Simulation summary

ScMgPdIn (F-43m) was studied in r2SCAN, where its theoretical VBM–CBM gap equals 0.0 eV. Within HSE06, Ca3MgB8O16 (Pc) is found to have a theoretical VBM–CBM gap of 7.5 eV. Within HSE06, orthorhombic K$_4$AuI$_3$ (Cmmm, orthorhombic) is found to have a theoretical VBM–CBM gap of 3.7 eV. monoclinic SnTa$_2$O$_6$ (Cm, monoclinic) was studied in HSEsol, where its theoretical VBM–CBM gap equals 3.5 eV. Within HSE06+D3, rhombohedral NaSnAs (R3m, rhombohedral) is found to have a theoretical VBM–CBM gap of 0.6 eV. Measurements on NaSnAs (P63mc) find a band gap of 0.65 eV (powder, diffuse reflectance). Within HSE06, SbBr3 (Pnma) is found to have a theoretical VBM–CBM gap of 3.9 eV. Within HSE06, triclinic Al$_2$Si$_2$O$_7$ (P$\bar{1}$, triclinic) is found to have a theoretical VBM–CBM gap of 7.0 eV. Within r2SCAN+rVV10, cubic Rb$_2$ErGaF$_6$ (Fm$\bar{3}$m, cubic) (remark: 4f levels left out) is found to have a theoretical VBM–CBM gap of 4.3 eV. triclinic Mg$_2$Zn$_3$O$_8$H$_8$Br$_6$ (P$\bar{1}$, triclinic) was studied in HSE06, where its theoretical VBM–CBM gap equals 2.3 eV. rhombohedral CsSc$_2$TaO$_6$ (R$\bar{3}$, rhombohedral) was studied in DD-RSH-CAM with spin-orbit coupling, where its theoretical VBM–CBM gap equals 8.1 eV. Within HSE06, tetragonal BaZrO$_3$ (I4/mcm, tetragonal) is found to have a theoretical VBM–CBM gap of 4.7 eV. In the lab, BaZrO3 (Pm-3m) shows a band gap of 5.1 eV (powder, UV-vis diffuse reflectance). orthorhombic MgSn$_2$O$_5$ (Cmcm, orthorhombic) was studied in HSE06, where its theoretical VBM–CBM gap equals 3.7 eV. Within r2SCAN, LiZn5Sn5VN12 (Pc) is found to have a theoretical VBM–CBM gap of 1.1 eV. Within HSE06, Rb2Hf3O6(O2) (C2/m) is found to have a theoretical VBM–CBM gap of 3.2 eV. Within HSE06, dimorphite (As4S3) (Pnma) is found to have a theoretical VBM–CBM gap of 2.8 eV. Within HSE06, monoclinic SiPN$_3$ (Cc, monoclinic) is found to have a theoretical VBM–CBM gap of 5.8 eV. Within r2SCAN, rhombohedral LiIn$_4$Se$_5$ (R$\bar{3}$m, rhombohedral) is found to have a theoretical VBM–CBM gap of 0.0 eV. Within r2SCANh, Hg5Zn7S12 (P21) is found to have a theoretical VBM–CBM gap of 1.9 eV. Within HSE06, orthorhombic Al$_2$Si$_7$C$_7$N$_2$ (Pmn2$_1$, orthorhombic) is found to have a theoretical VBM–CBM gap of 2.2 eV. Within r2SCANh, monoclinic Ge$_2$Nb$_4$O$_{11}$S (Pc, monoclinic) is found to have a theoretical VBM–CBM gap of 1.7 eV. pyrite-type CdSe$_2$ was studied in HSE06, where its theoretical VBM–CBM gap equals 1.5 eV. Fe2IrAu5 (P4/mmm) was studied in r2SCAN, where its theoretical VBM–CBM gap equals 0.0 eV. Within DD-RSH-CAM with spin-orbit coupling, Cs2Te2S (P21) is found to have a theoretical VBM–CBM gap of 2.0 eV. columbite-type MgV$_2$O$_6$ was studied in HSE06, where its theoretical VBM–CBM gap equals 3.7 eV. rhombohedral BPO$_3$ (R3, rhombohedral) was studied in r2SCAN, where its theoretical VBM–CBM gap equals 4.8 eV. orthorhombic MgSb$_2$ (Pna2$_1$, orthorhombic) was studied in r2SCAN+rVV10, where its theoretical VBM–CBM gap equals 1.2 eV. Cs8Zn3BeTi4O16 (P1) was studied in DD-RSH-CAM with spin-orbit coupling, where its theoretical VBM–CBM gap equals 7.4 eV. orthorhombic Pt$_2$TiO$_6$ (Pbcn, orthorhombic) was studied in HSE06, where its theoretical VBM–CBM gap equals 2.7 eV. Within HSE06, MoReOsB6 (Ama2) is found to have a theoretical VBM–CBM gap of 0.0 eV. Tl4ZrTi2O8 (C2/m) was studied in r2SCANh, where its theoretical VBM–CBM gap equals 3.1 eV. Within HSE06, SbSe (Pbcm) is found to have a theoretical VBM–CBM gap of 0.7 eV. trigonal Ca$_3$Sb$_2$ (P312, trigonal) was studied in HSE06, where its theoretical VBM–CBM gap equals 0.4 eV.